Simulation summary

With r²SCAN, we obtain for NaSbZn (P4/nmm) (under biaxial strain of +3% in the (001) plane) a lattice constant a of 4.554 Å, a c of 7.273 Å, a calculated density of 4.626 g/cc, a ⟨d_NN⟩ of 2.925 Å, a shortest Sb–neighbor distance in the first coordination shell of 2.788 Å and a maximum first-shell Sb–neighbour separation r_max of 2.788 Å. Experimentally, unstrained NaSbZn (tetragonal PbClF (Cu2Sb) type, P4/nmm) has a = 4.42, c = 7.478 Å (single crystal, 173 K, single-crystal X-ray diffraction).

Calculations on MnO6Y2Zn (C2/m) (antiferromagnetic order between adjacent (110) planes) with HSE06 yield a magnetization M of 0.00 μ_B/atom.

With PBEsol+DMFT, we obtain for AlB2Fe2 MAB phase a largest local d moment surviving at long times in the paramagnet of 0.672 μB, a highest instantaneous on-site magnetic moment of the d electrons of 1.768 μB and a quasiparticle mass enhancement of 2.142.

Calculations on Co3NiRh (Imm2) with HISS yield a DOS within ~0.4 eV of E_F of 0.309 states/eV per atom and a largest single-site spin moment (m_max) of 2.300 μB.

With PBEsol, we obtain for low-temperature monoclinic BaBiO3 (P21/c) an energy difference ΔE with respect to the C2/m phase of -0.59 meV/atom and a DOS within ~0.4 eV of E_F of 0.109 states/eV per atom.

Calculations on CH7N7O4 (Pc) (under biaxial strain of -1% in the (001) plane) with r2SCAN+D3(BJ) yield a maximum first-shell O–neighbour separation r_max of 1.245 Å.

With PET-OMAD-S (machine-learned potential), we obtain for Cd5S6SeZn2 (R3m) (ε = -3% along [0001], all other strain components zero) a strain energy E_s of 7.029 meV/atom and a uniaxial stress σ (positive in tension) of -3.213 GPa.

Calculations on I5LiNa4 (R-3m) (under biaxial strain of +1% in the (11-20) plane) with PBEsol yield a m_h* (harmonic average over directions) of 0.836 m_e, a strain energy E_s of 0.587 meV/atom and a mean in-plane normal stress in the tension-positive convention of 0.312 GPa.

With PBEsol, we obtain for Ti2TaAlIr4Ru8 (Fmm2) a computed band-gap energy of 0.00 eV.

Calculations on V5Ge3 (P63/mcm) (+3% biaxial strain in the (0001) plane, other dimensions held) with CHGNet 0.3.0 (machine-learned potential) yield a strain energy E_s of 20.44 meV/atom and a mean in-plane normal stress in the tension-positive convention of 7.740 GPa.

With PBEsol, we obtain for CdInLiSe3 (Cm) (under biaxial strain of +1% in the (010) plane) an atomic volume of 26.8 A^3/atom.

Calculations on Li3BiSe4 (I-42m) with PET-OMat-S (machine-learned potential) yield an elastic stiffness constant C44 of 10.78 GPa, a Voigt-Reuss-Hill Poisson ratio ν_VRH of 0.342, a longitudinal sound speed in the polycrystalline material of 2.879 km s⁻¹, a polycrystalline transverse sound velocity of 1.412 km s⁻¹ and an elastic Debye temperature θ_D of 158.1 K.

With LDA, we obtain for AgBiIn2 (R3m) (remark: doubtful: it includes the strain energy of another functional's geometry) a formation energy of 0.08 eV atom⁻¹.

With TM, we obtain for Cr2MnPbSe6 (R3) a magnetization M of 0.90 μ_B/atom.

With LDA (VWN), we obtain for CrFe3V4 (P4/mmm) a DOS within ~0.2 eV of E_F of 1.223 states/eV per atom, a spin polarisation near the Fermi level of 36.81 % and a largest single-site spin moment (m_max) of 0.735 μB.

Calculations on MnS3Sn (P21/m) (antiferromagnetic order between adjacent (010) planes) with r2SCAN+rVV10 (remark: doubtful: it includes the strain energy of another functional's geometry) yield an energy referenced to the solution from a ferromagnetic initial guess of -34.20 meV per Mn atom.

With EAM (force field), we obtain for AgAuNi8 (P2/m) a G_H of 46.97 GPa, a Hill-averaged Young's modulus of 125.6 GPa, a Voigt-Reuss-Hill Poisson ratio ν_VRH of 0.337, a longitudinal sound speed in the polycrystalline material of 4.292 km s⁻¹, a polycrystalline transverse sound velocity of 2.127 km s⁻¹ and an elastic Debye temperature θ_D of 307.2 K.

With PBEsol, we obtain for FeSbSe (P21/c) (+1.2% biaxial strain in the (001) plane) an atomic volume of 17.8 A^3/atom.

With DD-r2SCANH, we obtain for BeCuGaSe3 (Cc) a computed direct band gap of 2.055 eV.

Calculations on MoPt (Pmma) (under biaxial strain of +1.5% in the (001) plane) with HSE06 yield a computed band-gap energy of 0.00 eV.

With HSEsol, we obtain for Pt7Ir (Fm-3m) a computed band-gap energy of 0.00 eV.

With HISS, we obtain for BaCoFeP2 (C2) a computed band-gap energy of 0.00 eV.

With PBEsol, we obtain for Fe2Mn3Ni (P3m1) a DOS within ~0.2 eV of E_F of 1.245 states/eV per atom, a spin polarisation near the Fermi level of -2.55 %, a G_H of 146.6 GPa, a Hill-averaged Young's modulus of 368.6 GPa, an elastic stiffness constant C11 of 502.4 GPa and an elastic stiffness constant C12 of 168.9 GPa.

Calculations on AlCo (Pnma) with r²SCAN yield a formation energy of -0.25 eV atom⁻¹. Experiment gives AlCo (CsCl type, Pm-3m) a formation enthalpy of -26.4 kcal/mol.